Compound	Space group	System	Functional	Result	measured
Mg2HgZn3O6	P3m1	-	HSEsol	calculated lowest direct bandgap 1.175 eV; reciprocal of the direction-averaged inverse hole effective mass 1.103 m_0	-
NbOCl2Br	No. 12	at 2 gigapascals	HSE06+D3(BJ)	calculated lowest direct bandgap 3.178 eV	-
Na2TeO4 (sodium tellurate)	No. 139	-	r²SCAN+rVV10	calculated lowest direct bandgap 2.646 eV	-
Ba2ScTaO6	No. 12	-	M05	calculated lowest direct bandgap 5.684 eV	Ba2ScTaO6 (Fm-3m): band gap 4.66 eV (powder, diffuse reflectance)